DFT results

* Sn3PbSe2Te2 [I4/mmm], biaxially strained by -1.5% in the (001) plane: PBE+SOC energy relative to the unstrained cell 5.675 meV/atom, mean in-plane stress, positive in tension -2.033 GPa
* Fe3TlTe3 [P63/m], uniaxial strain ∥ [0001]: +2.4%: DFT-PBE mean transverse strain -0.613 %
* Si3As4 [P31c], -3.6% biaxial strain in the (0001) plane: DFT-PBEsol volume 21.5 Å³/atom
* B2S2Te [I41md]: DFT-PBE (remark: doubtful) hole mass (harmonic mean over directions) 0.921 m_e
* ζ′-Au5Sn, biaxially strained by -1.5% in the (0001) plane: DFT-PBEsol (remark: doubtful: the k-mesh, or the interpolation on it, may be too coarse) energy relative to the unstrained cell 5.477 meV/atom, mean in-plane stress, positive in tension -3.402 GPa
* TlTe [I4/mcm]: PW91 (remark: doubtful: it includes the strain energy of another functional's geometry) formation energy -0.23 eV/atom; vs measured: formation enthalpy -45 kJ/mol (at 298 K, by electromotive force measurements)
* alpha-Si3N4 [P31c], +1.8% shear strain between [0001] and [1-100]: SevenNet-0 (machine-learned potential) energy relative to the unstrained cell 1.248 meV/atom, shear stress 2.081 GPa
* Cu3Al [Pmmn], biaxially strained by -3% in the (001) plane: DFT (LDA) density of states within about 0.2 eV of the Fermi level 0.279 states/eV per atom